First-principles data

Formula & Symmetry & System & Method & Remark & Result & measured \\
\hline
BaLa2O4 & Fd-3m & - & HSE & - & theoretical band gap 4.86 eV & - \\
HfPtGe & P-62m & - & r2SCAN+SOC & - & density of states within about 0.2 eV of the Fermi level 0.331 states/eV per atom & - \\
elpasolite Cs2LiYCl6 & Fm-3m & - & GGA-PBEsol & without LO-TO splitting & highest zone-center phonon frequency 281 cm⁻¹ & - \\
tetragonal NiPtZnZr & I$\bar{4}$m2 & - & HSE & - & lowest optical phonon at the zone centre (negative if imaginary) 87.19 cm⁻¹ & - \\
monoclinic In$_2$Li$_2$STe$_3$ & C2 & - & r²SCAN & - & lowest optical phonon at the zone centre (negative if imaginary) 53.37 cm⁻¹; mean electronic relative permittivity 6.139; long-wavelength refractive index (mean over directions) 2.478 & - \\
cubic Ga$_4$PSb$_3$ & P$\bar{4}$3m & -1.5% uniaxial strain along [111] & GGA-PBEsol & - & density of states within about 0.2 eV of the Fermi level 0.032 states/eV per atom; energy relative to the unstrained cell 1.854 meV/atom; uniaxial stress, positive in tension -1.527 GPa & - \\
cubic NbTiVW & F$\bar{4}$3m & +0.75% biaxial strain in the (001) plane & HSE & - & theoretical band gap 0.00 eV & - \\
TaNb3W2C3 & P3m1 & - & GGA-PBEsol & - & bulk modulus 271 GPa & - \\
VWCN & P3m1 & -0.8% uniaxial strain along [11-20] & r²SCAN & - & mean transverse strain 0.159 % & - \\
rock-salt HfN & Fm-3m & +2% biaxial strain in the (111) plane & r²SCAN & - & volume 11.9 Å³ per atom & unstrained HfN (Fm-3m): volume 11.53 Å³/atom (diffraction) \\
hexagonal BaCuNi & P$\bar{6}$m2 & - & SG4 & - & elastic Debye temperature 228.4 K & - \\
tetragonal SnV$_2$ & I4/mmm & +2% biaxial strain in the (100) plane & LDA & without LO-TO splitting & highest zone-center phonon frequency 294 cm⁻¹ & - \\
cubic CsN$_4$RbV$_2$ & F$\bar{4}$3m & - & SCAN & doubtful & hole mass (harmonic mean over directions) 0.281 m_e & - \\
Hg4CdSe2Te3 & Imm2 & - & LDA & - & lowest optical phonon at the zone centre (negative if imaginary) 16.24 cm⁻¹ & - \\
Nb2Ti2CN3 & Pm & - & r²SCAN & - & density of states within about 0.2 eV of the Fermi level 0.644 states/eV per atom & - \\
monoclinic Al$_2$As$_3$Ga$_2$P & Cm & - & r2SCAN+D3(BJ) & - & theoretical band gap 1.45 eV & - \\
cubic CsN$_2$V & Fd$\bar{3}$m & - & HSE & - & formation energy -0.80 eV per atom & - \\
CsCuC2 & P4/mmm & - & MACE-MPA-0 (machine-learned potential) & - & elastic constant C11 33.58 GPa; elastic constant C12 22.14 GPa; elastic constant C13 -2.10 GPa; elastic constant C33 250.2 GPa; elastic constant C44 -1.07 GPa & - \\
tetragonal As$_4$BeCdGe$_2$ & I$\bar{4}$ & +2% uniaxial strain along [001] & GGA-PBEsol & - & volume 22.3 Å³ per atom & - \\
tetragonal Au$_2$ScSi$_2$ & I4/mmm & - & GGA-PBEsol & without LO-TO splitting & highest zone-center phonon frequency 534 cm⁻¹ & - \\
In7PAs6 & R3m & at 2 GPa & r2SCAN+D3(BJ)-ATM & - & volume 26.9 Å³ per atom & - \\
trigonal As$_2$Cd$_2$Sr & P$\bar{3}$m1 & - & GGA-PBEsol & without LO-TO splitting & highest zone-center phonon frequency 168 cm⁻¹ & - \\
PbSn3Te4 & Cmmm & - & PET-OMat-S (machine-learned potential) & - & bulk modulus 38 GPa & - \\
orthorhombic CrGaIr$_2$O$_8$ & Immm & - & GGA-PBEsol & - & bulk modulus 250 GPa & - \\